First-principles data

PdAg4Zn4In (P4mm, #99)
functional: DFT (PBEsol)
full-QHA αV/3 at room temperature (PBEsol): 27.8 ppm/K
magnitude ratio of negative to positive mode contributions to the CTE at room temperature (PBEsol): 0.0 %

AgZn7 (Fm-3m, #225)
functional: PBEsol, fully quasi-harmonic
full-QHA αV/3 at room temperature (PBEsol): 34.3 ppm/K

TbScW2C3 (Cm)
functional: DFT (PBEsol)
full-QHA αV/3 at room temperature (PBEsol): 5.2 ppm/K
magnitude ratio of negative to positive mode contributions to the CTE at room temperature (PBEsol): 0.0 %
magnitude of the average linear CTE at room temperature from PBEsol: 5.1 ppm/K

Zr2BS MAX phase
functional: PBEsol, fully quasi-harmonic
full-QHA αV/3 at room temperature (PBEsol): 7.0 ppm/K
observed: linear thermal expansion coefficient = 7.64 10⁻⁶/K (polycrystal, 99.03% dense, 295 to 1473 K)

TmHg3 (P63/mmc, #194)
functional: DFT (PBEsol)
full-QHA αV/3 at room temperature (PBEsol): 25.9 ppm/K
absolute ratio of negative- to positive-Grüneisen mode contributions to thermal expansion at room temperature (PBEsol): 0.0 %
adiabatic temperature rise per unit pressure at room temperature (PBEsol): 9.8 K/GPa

GaSn8Ge (P1, #1)
functional: DFT (PBEsol)
full-QHA αV/3 at room temperature (PBEsol): 6.1 ppm/K
magnitude ratio of negative to positive mode contributions to the CTE at room temperature (PBEsol): 37 %

LaOsPO (P4/nmm, #129)
functional: PBEsol, fully quasi-harmonic
full-QHA αV/3 at room temperature (PBEsol): 7.2 ppm/K

Zr3B4C (R-3m, #166)
functional: DFT (PBEsol)
full-QHA αV/3 at room temperature (PBEsol): 5.2 ppm/K
magnitude ratio of negative to positive mode contributions to the CTE at room temperature (PBEsol): 0.0 %

NiSi4P3 (Pmm2)
functional: DFT (PBEsol)
full-QHA αV/3 at room temperature (PBEsol): 3.2 ppm/K
magnitude ratio of negative to positive mode contributions to the CTE at room temperature (PBEsol): 37 %

Ga5Si11As4 (R3m, #160)
functional: DFT (PBEsol)
full-QHA αV/3 at room temperature (PBEsol): 3.1 ppm/K
magnitude ratio of negative to positive mode contributions to the CTE at room temperature (PBEsol): 45 %

YRu4P12 (Im-3, #204)
functional: DFT (PBEsol)
full-QHA αV/3 at room temperature (PBEsol): 7.4 ppm/K
magnitude ratio of negative to positive mode contributions to the CTE at room temperature (PBEsol): 0.0 %

Zr2B2C (R-3m, #166)
functional: DFT (PBEsol)
full-QHA αV/3 at room temperature (PBEsol): 5.2 ppm/K
magnitude ratio of negative to positive mode contributions to the CTE at room temperature (PBEsol): 0.0 %